Computed values

We ran PBE on Zn₂In₂O₅ (P6₃/mmc) and found that its me* is 0.13 m0.

When MnPtF₆ (R3̄) is calculated with PET-OMat-S (machine-learned potential) (remark: not the ground state), the Voigt–Reuss–Hill shear modulus is 19.05 GPa, the E_Hill is 44.27 GPa, the C11 is 41.29 GPa, the C12 is -3.45 GPa, the C13 is 22.23 GPa and the C33 is 60.49 GPa.

We ran MACE-MPA-0 (machine-learned potential) on C14 ZrMn2 (P63/mmc) and found that its atomic volume is 14.5 Å^3/atom.

We ran PBE on ZrTi₃N₄ (C2/m) (+1.5% [001] uniaxial strain) and found that its longest N–neighbour distance in the first coordination sphere is 2.276 Å and its average transverse strain is -0.373 %.

We ran PBEsol on tetragonal ZrO₂ and found that its total energy with respect to the P21/c structure is 26.66 meV atom⁻¹.

When TiW₃C₂N₂ (P3m1) (-0.8% [11̄00] uniaxial strain) is calculated with PET-OMAD-S (machine-learned potential), the atomic volume is 10.1 Å^3/atom.

Experimentally, Ba2BiTaO6 (R-3) has a band gap of 3.2 eV (film, 40 nm, optical absorption). When Ba₂BiTaO₆ (R3̄) (+1.5% biaxial strain parallel to (101̄0)) is calculated with PBE0@PBE, the calculated Eg is 4.23 eV.

We ran PBEsol on HfAlC₂ (P4/mmm) and found that its cell parameter a is 3.186 Å, its lattice constant c is 4.437 Å, its calculated density is 8.463 g/cc and its mean distance to the closest neighbouring atom is 2.219 Å.

When MnTe (P63/mmc) (+2% biaxial strain in the (0001) plane, other dimensions held) is calculated with PBEsol (remark: doubtful), the longest Mn–neighbour distance in the first coordination sphere is 3.095 Å.

When In₅PAs₃Sb (R3m) is calculated with PBEsol, the Voigt–Reuss–Hill shear modulus is 24.55 GPa, the E_Hill is 63.95 GPa, the C11 is 90.65 GPa, the C12 is 38.68 GPa, the C13 is 31.64 GPa and the C33 is 100.0 GPa.

When Ni₂GeSi (P2₁/m) is calculated with PBE, the cell parameter a is 5.287 Å, the b-axis lattice constant is 3.409 Å, the lattice constant c is 5.765 Å, the calculated density is 6.971 g/cc, the mean distance to the closest neighbouring atom is 2.316 Å and the angle between the a and c axes of the conventional cell is 90.03 deg.

We ran HSE06@PBE on InAlO₃ (R3m) (+0.8% [0001] uniaxial strain) and found that its calculated Eg is 3.61 eV.

When Sn₂CGe (R3m) is calculated with PBE (remark: doubtful), the ⟨vF⟩ is 6.569 10⁵ m/s.

We ran PET-MAD-S 1.6+D3(BJ) (machine-learned potential) on InGa2AlSe4 (P3m1) (-1% biaxial strain in the (0001) plane) and found that its E_strain is 1.831 meV atom⁻¹ and its avg. in-plane stress (+ = tension) is -1.168 GPa.

When Cd2Hg2STe3 (Pm) (-2.4% biaxial strain in the (100) plane) is calculated with PBEsol, the cell parameter a is 6.531 Å, the b-axis lattice constant is 4.388 Å, the lattice constant c is 8.803 Å, the calculated density is 6.852 g/cc, the mean distance to the closest neighbouring atom is 2.666 Å and the shortest Hg nearest-neighbour distance is 2.569 Å.

We ran r²SCAN on Cr₂VO₅ (Cmcm) and found that its magnetic moment per atom is 0.88 μB/atom.